Calculated properties

[r2SCAN+D3(BJ)] WTaSSe3 (space group P-3m1, No. 164), at 6 GPa: a-axis length = 3.279 Å, c-axis length = 24.27 Å, density ρ = 9.314 g/cm³, average nearest-neighbor distance ⟨d_NN⟩ = 2.496 Å, shortest W–X distance (X in the first shell) = 2.413 Å, maximum distance from W to its first-shell neighbors = 2.521 Å
[r2SCAN meta-GGA] Ga3InP2As2 (space group R3m, No. 160): a-axis length = 4.002 Å, c-axis length = 39.50 Å, density ρ = 4.872 g/cm³, average nearest-neighbor distance ⟨d_NN⟩ = 2.430 Å
[r2SCAN+rVV10] SnTa2ZrSe8 (space group P2/m, No. 10): a-axis length = 8.931 Å, b-axis length = 3.660 Å, c-axis length = 9.090 Å, density ρ = 6.744 g/cm³, average nearest-neighbor distance ⟨d_NN⟩ = 2.609 Å, lattice parameter β (conventional cell) = 93.95 °
[HSE06 hybrid DFT] R-Nb2O5, (010) plane strained biaxially by +2%: a-axis length = 13.09 Å, b-axis length = 3.760 Å, c-axis length = 4.046 Å, density ρ = 4.433 g/cm³, average nearest-neighbor distance ⟨d_NN⟩ = 1.839 Å, shortest O–X distance (X in the first shell) = 1.754 Å; vs lab value: unstrained Nb2O5 (monoclinic): density 4.6 g/cm³
[r2SCAN meta-GGA] Ta2B (space group I4/mcm, No. 140), (001) plane strained biaxially by +4.5%: a-axis length = 6.051 Å, c-axis length = 4.743 Å, density ρ = 14.26 g/cm³, average nearest-neighbor distance ⟨d_NN⟩ = 2.489 Å, shortest B–X distance (X in the first shell) = 2.372 Å, maximum distance from B to its first-shell neighbors = 2.548 Å; vs lab value: unstrained Ta2B (tetragonal, I4/mcm): a = 5.783 Å, density 15.2 g/cm³
[r2SCAN meta-GGA] L12 Ir3Ti: a-axis length = 3.851 Å, density ρ = 18.16 g/cm³, average nearest-neighbor distance ⟨d_NN⟩ = 2.723 Å, shortest Ir–X distance (X in the first shell) = 2.723 Å, maximum distance from Ir to its first-shell neighbors = 2.723 Å; vs lab value: a = 3.858 Å (AuCu3 type)
[r2SCAN meta-GGA] Ti3MoAl2 (space group P4/mmm), at 2 GPa: a-axis length = 3.212 Å, c-axis length = 9.219 Å, density ρ = 5.125 g/cm³, average nearest-neighbor distance ⟨d_NN⟩ = 2.727 Å, shortest Mo–X distance (X in the first shell) = 2.688 Å, maximum distance from Mo to its first-shell neighbors = 3.212 Å
[r2SCAN meta-GGA] TiNaS2 (space group P-3m1, No. 164): a-axis length = 3.511 Å, c-axis length = 6.782 Å, density ρ = 3.095 g/cm³, average nearest-neighbor distance ⟨d_NN⟩ = 2.567 Å, shortest Ti–X distance (X in the first shell) = 2.483 Å, maximum distance from Ti to its first-shell neighbors = 2.483 Å
[r2SCAN meta-GGA] YCu2O4 (space group I41/a), +3% biaxial strain in the (001) plane: a-axis length = 5.807 Å, c-axis length = 9.404 Å, density ρ = 5.864 g/cm³, average nearest-neighbor distance ⟨d_NN⟩ = 1.967 Å, shortest Cu–X distance (X in the first shell) = 1.898 Å, maximum distance from Cu to its first-shell neighbors = 1.900 Å
[GGA-PBEsol] Mn2RuGaN (space group P4/mmm): a-axis length = 3.723 Å, c-axis length = 4.024 Å, density ρ = 8.770 g/cm³, average nearest-neighbor distance ⟨d_NN⟩ = 2.046 Å
[r2SCAN meta-GGA] Ga2CoHf (space group Cmcm, No. 63): a-axis length = 3.991 Å, b-axis length = 9.402 Å, c-axis length = 6.351 Å, density ρ = 10.51 g/cm³, average nearest-neighbor distance ⟨d_NN⟩ = 2.467 Å
[GGA-PBEsol] UCoGa (space group P-62m): a-axis length = 6.432 Å, c-axis length = 3.952 Å, density ρ = 12.90 g/cm³, average nearest-neighbor distance ⟨d_NN⟩ = 2.580 Å, shortest U–X distance (X in the first shell) = 2.738 Å, maximum distance from U to its first-shell neighbors = 3.321 Å; vs lab value: a = 6.693 Å (295 K), density 11.96 g/cm³ (300 K)
[r2SCAN meta-GGA] Al2Cu2Pd2TiZr (space group P-4m2, No. 115), uniaxial strain ∥ [001]: +2.25%: a-axis length = 4.330 Å, c-axis length = 6.442 Å, density ρ = 7.329 g/cm³, average nearest-neighbor distance ⟨d_NN⟩ = 2.664 Å, shortest Al–X distance (X in the first shell) = 2.629 Å, maximum distance from Al to its first-shell neighbors = 3.221 Å
[r2SCAN meta-GGA] ZnCoBa2O2S2 (space group P3m1, No. 156), (0001) plane strained biaxially by +3.6%: a-axis length = 4.198 Å, c-axis length = 11.52 Å, density ρ = 4.678 g/cm³, average nearest-neighbor distance ⟨d_NN⟩ = 2.198 Å, shortest O–X distance (X in the first shell) = 1.835 Å, maximum distance from O to its first-shell neighbors = 1.876 Å
[GGA-PBEsol] ZnMg2O3 (space group I4/mmm, No. 139): a-axis length = 2.996 Å, c-axis length = 12.68 Å, density ρ = 4.728 g/cm³, average nearest-neighbor distance ⟨d_NN⟩ = 2.105 Å, shortest Mg–X distance (X in the first shell) = 2.098 Å, maximum distance from Mg to its first-shell neighbors = 2.119 Å
[r2SCAN meta-GGA] Mo5CrTa6 (space group Immm, No. 71): a-axis length = 4.518 Å, b-axis length = 6.391 Å, c-axis length = 13.57 Å, density ρ = 13.71 g/cm³, average nearest-neighbor distance ⟨d_NN⟩ = 2.750 Å, shortest Cr–X distance (X in the first shell) = 2.744 Å
[GGA-PBEsol] AlFe5Mn2 (space group I4/mmm, No. 139): a-axis length = 3.864 Å, c-axis length = 11.61 Å, density ρ = 7.971 g/cm³, average nearest-neighbor distance ⟨d_NN⟩ = 2.389 Å
[HSE06 hybrid DFT] SnZnCdSe4 (space group I-4, No. 82): a-axis length = 5.853 Å, c-axis length = 11.33 Å, density ρ = 5.239 g/cm³, average nearest-neighbor distance ⟨d_NN⟩ = 2.518 Å
[r2SCAN meta-GGA] Hf4BC3 (space group Pm-3m, No. 221): a-axis length = 4.676 Å, density ρ = 12.36 g/cm³, average nearest-neighbor distance ⟨d_NN⟩ = 2.338 Å, shortest Hf–X distance (X in the first shell) = 2.338 Å, maximum distance from Hf to its first-shell neighbors = 2.338 Å
[r2SCAN meta-GGA] TiNi5As (space group P4/mmm): a-axis length = 3.622 Å, c-axis length = 6.536 Å, density ρ = 8.059 g/cm³, average nearest-neighbor distance ⟨d_NN⟩ = 2.402 Å
[r2SCAN meta-GGA] GaIr2Fe (space group Fm-3m, No. 225), at 6 GPa: a-axis length = 5.986 Å, density ρ = 15.79 g/cm³, average nearest-neighbor distance ⟨d_NN⟩ = 2.592 Å, Ir-site bond length averaged over the 8 nearest neighbours = 2.592 Å
[r2SCAN meta-GGA] Al3Au3Zr2Sc (space group Amm2, No. 38), (001) plane strained biaxially by +1%: a-axis length = 4.156 Å, b-axis length = 11.89 Å, c-axis length = 6.809 Å, density ρ = 8.876 g/cm³, average nearest-neighbor distance ⟨d_NN⟩ = 2.708 Å, shortest Zr–X distance (X in the first shell) = 2.886 Å
[GGA-PBEsol] V2KS2O (space group P4/mmm, No. 123), (001) plane strained biaxially by -0.8%: a-axis length = 3.835 Å, c-axis length = 6.925 Å, density ρ = 3.604 g/cm³, average nearest-neighbor distance ⟨d_NN⟩ = 2.337 Å, shortest K–X distance (X in the first shell) = 3.304 Å, maximum distance from K to its first-shell neighbors = 3.958 Å
[r2SCAN meta-GGA] ZnCuAgGeTe4 (space group I-4, No. 82): a-axis length = 6.129 Å, c-axis length = 12.29 Å, density ρ = 5.899 g/cm³, average nearest-neighbor distance ⟨d_NN⟩ = 2.607 Å
[r2SCAN meta-GGA] Zn3Cd3SeTe5 (space group P3m1, No. 156): a-axis length = 4.412 Å, c-axis length = 21.96 Å, density ρ = 5.609 g/cm³, average nearest-neighbor distance ⟨d_NN⟩ = 2.677 Å
[r2SCAN+D3(BJ)] Mo3ZrS5Te3 (space group P3m1, No. 156): a-axis length = 3.347 Å, c-axis length = 26.19 Å, density ρ = 6.026 g/cm³, average nearest-neighbor distance ⟨d_NN⟩ = 2.535 Å
[GGA-PBEsol] Ni2PdPt (space group R-3m, No. 166), FM state: a-axis length = 2.650 Å, c-axis length = 50.81 Å, density ρ = 13.50 g/cm³, average nearest-neighbor distance ⟨d_NN⟩ = 2.522 Å
[HSE06 hybrid DFT] MgB2O4 (space group I4/m, No. 87): a-axis length = 5.782 Å, c-axis length = 4.050 Å, density ρ = 2.697 g/cm³, average nearest-neighbor distance ⟨d_NN⟩ = 1.552 Å
[r2SCAN meta-GGA] InLuSr2Te4 (space group P2/m, No. 10), at 1 GPa: a-axis length = 7.747 Å, b-axis length = 4.557 Å, c-axis length = 8.143 Å, density ρ = 5.945 g/cm³, average nearest-neighbor distance ⟨d_NN⟩ = 3.150 Å, shortest In–X distance (X in the first shell) = 3.231 Å
[HSE06 hybrid DFT] AlHf2NbO8 (space group I-4m2): a-axis length = 6.701 Å, c-axis length = 6.376 Å, density ρ = 7.016 g/cm³, average nearest-neighbor distance ⟨d_NN⟩ = 1.837 Å, shortest O–X distance (X in the first shell) = 1.765 Å, maximum distance from O to its first-shell neighbors = 1.810 Å
[HSE06 hybrid DFT] stannite SnZnCu2S4, uniaxial strain ∥ [110]: +1.5%: a-axis length = 5.466 Å, c-axis length = 10.84 Å, density ρ = 4.508 g/cm³, average nearest-neighbor distance ⟨d_NN⟩ = 2.343 Å, shortest S–X distance (X in the first shell) = 2.326 Å, maximum distance from S to its first-shell neighbors = 2.423 Å; vs lab value: unstrained SnZnCu2S4 (kesterite, I-42m): a = 5.427, c = 10.848 Å (powder, X-ray diffraction), density 4.567 g/cm³ (powder, X-ray density, X-ray diffraction)
[r2SCAN meta-GGA] HfSc8P6 (space group R-3, No. 148), at 1.5 GPa: a-axis length = 6.423 Å, c-axis length = 25.37 Å, density ρ = 3.980 g/cm³, average nearest-neighbor distance ⟨d_NN⟩ = 2.561 Å, Hf-site bond length averaged over the 6 nearest neighbours = 2.617 Å